GGA-PBEsol gives Cu on the Ag site in chalcopyrite AgAlS2 (substituted fraction x = 1/8) a substitution energy of -0.11 eV.
GGA-PBEsol gives a (10-10)-oriented wurtzite CdTe surface (film 15.9 angstroms in thickness) an ionization energy of 5.27 eV. In the lab, CdTe (F-43m) shows an ionisation energy of 5.78 eV.
r²SCAN predicts that a neutral Mg-on-Au antisite in B2 AuMg (Mg-rich environment, 32 atoms per supercell) has a formation energy of -0.32 eV.
GGA-PBEsol predicts that monoclinic AlAs4Ga2P2Sb3 (Cm) has a volume of 23.5 Å³/atom.
HSE06@PBE predicts that a (001)-oriented orthorhombic BaCl2 surface (film 4.7 angstroms in thickness) has a calculated smallest direct gap of 7.203 eV.
PET-OMat-S (machine-learned potential) gives BaSrSbVO6 (Pm) (remark: doubtful: it relaxed to a cell whose proportions differ from the given one's by over 8%) a bulk modulus of 71 GPa.
MACE-MPA-0 (machine-learned potential) predicts that a neutral Cu vacancy in rhombohedral Cu3KO2 (R-3m) (24-atom host supercell, chemical potentials taken from the elemental phases) has a formation energy of -0.91 eV.
PBE+D3(BJ) predicts that the (10-10) surface of wurtzite GaSb (P63mc) (14.9 Å film) has a calculated band gap of 0.51 eV. As measured, GaSb (P63mc) has a band gap of 0.84 eV (nanostructure, monochromated valence EELS onset).
r²SCAN+rVV10 gives a sheet of WMoO6 (Amm2) (1 layer) (remark: doubtful) an electron affinity of 8.68 eV.
HSE06@PBE predicts that a (001)-oriented rutile HfO2 surface (P4_2/mnm) (film 6.4 angstroms in thickness) has a calculated smallest direct gap of 5.877 eV. In experiments on bulk HfO2 (monoclinic, P21/c), the smallest direct gap is 5.61 eV (powder, 300 K, diffuse reflectance).
GGA-PBE gives Zn3HgS4 (P-43m) (remark: doubtful: it includes the strain energy of another functional's geometry) an energy of mixing from ZnS and HgS in the F-43m structure of 20.93 meV/atom.
LDA predicts that the (10-10) surface of NiFe (R-3m) (4.3 Å film) has a work function of 4.71 eV.
GGA-PBE predicts that the (11-20) surface of LiAlS2 (R3m) (5.7 Å film) has a mean distance to the nearest neighbour of 2.227 Å, a distance between the film's outermost nuclei of 4.470 Å and a shortest distance between two atoms of 2.118 Å.
GGA-PBE predicts that a (010)-oriented orthorhombic GePt surface (film 7.4 angstroms in thickness) has a density of states within about 0.4 eV of the Fermi level of 0.460 states/eV per atom.
GGA-PBEsol gives Ti on the Ta site in orthorhombic ordered Ta0.25Nb0.75C (Pmm2) (substituted fraction x = 1/4) a substitution energy of -0.29 eV.
GGA-PBEsol predicts that a (110)-oriented cubic CoMoTa2 surface (Fm-3m) (film 6.6 angstroms in thickness) has a net magnetic moment of 0.06 μB/atom.